First-principles data

When NaNbO3 (Pbcm) is measured, the smallest direct gap is 4.45 eV (295 K, spectroscopic ellipsometry). cubic NaNbO3 was studied in GW (G₀W₀@PBE), where its computed direct band gap equals 3.438 eV. An isolated sheet of Hf1 S1 Se1 (-1% in-plane biaxial strain) was studied in PBEsol, where its lowest zone-centre optic mode frequency (negative when imaginary) equals 106.6 cm⁻¹. B1 Cr3 V3 (#227) was studied in PBE, where its E_form equals -0.06 eV atom⁻¹. As measured, Nb3Si (Pm-3m) has a volume of 18.79 Å³/atom (diffraction). A15 Nb3Si (Pm-3n) was studied in PBE, where its volume per atom equals 16.7 Å3/atom. Ag1 Co1 (#187) (alternating spin-up and spin-down (10-10) planes) was studied in revPBE, where its DOS within ~0.4 eV of E_F equals 1.446 states/eV per atom, its largest local magnetic moment (spin contribution) equals 1.795 μB and its energy difference ΔE relative to the calculation started from ferromagnetic (FM) order equals 193.2 meV per Co atom. Within r2SCAN, HfSn2GeO8 (Cmm2) (-3% uniaxial strain along [100]) is found to have an average electron effective mass of 0.31 m0. Within r2SCAN, Al2 As3 Ga1 (#156) (biaxial ε_∥ = +2.4%, (0001) plane) is found to have a volume per atom of 23.8 Å3/atom. ordered BaZr0.5Ti0.5O3 (#99) (biaxial ε_∥ = +2%, (001) plane) was studied in PBE, where its average electron effective mass equals 0.68 m0.